Calculated properties

Q: What does r2SCAN+rVV10 give for NiTiSb (#186)?
A: The energy relative to the most stable decomposition products is 60 meV/atom and the electronic DOS g(EF) is 0.42 per eV per atom.

As measured, Ga2Se3 (Cc) has a volume of 24.56 Å³/atom (diffraction).
Q: What does vdW-DF-cx give for orthorhombic Ga₂Se₃?
A: The mean atomic volume is 24.6 Å3/atom.

Task: estimate the r2SCAN result for Zn₆GeO₈ (#111) (temperature: 300).
Answer: lattice contribution to the c-axis thermal conductivity at 300 K from Boltzmann transport theory at the r2SCAN level 15.90 W/m·K and increase in κL from natural abundance to isotopically pure at 300 K in r2SCAN 5.4 %

Task: estimate the r2SCAN result for OsReTi₂ (#225).
Answer: 300 K resistivity of 8-nm-wide square nanowires calculated with the r²SCAN functional 18.0 μΩ·cm